| Crystal | Space group | measured | Theory | Volume [Å³/atom] |
|---|---|---|---|---|
| Zn8FeGa3O9N3 | P1 | - | r2SCAN | 12 |
| TlBaSn2N2 | P-3m1 | - | r²SCAN+rVV10 | 21 |
| Li₂Y₃Au₃ | P6₃/mcm, no. 193 | - | r2SCAN | 22 |
| vanadium hemicarbide (V₂C) | P3̄m1, no. 164 | V2C (Pbcn): volume = 10.99 Å³/atom (diffraction) | PBEsol | 11 |
| BaRhCu₂Al₂ | P4/nmm, no. 129 | - | r2SCAN | 21 |
| RbZr₆Cl₇ | P3, no. 143 | - | r²SCAN+rVV10 | 26 |
| Cs₂HgInBi₂ | Ibam, no. 72 | - | r²SCAN+rVV10 | 40 |
| titanium oxide sulfate (TiO(SO₄)) | Pnma, no. 62 | volume = 12.95 Å³/atom (298 K, diffraction) | HSE06 | 12 |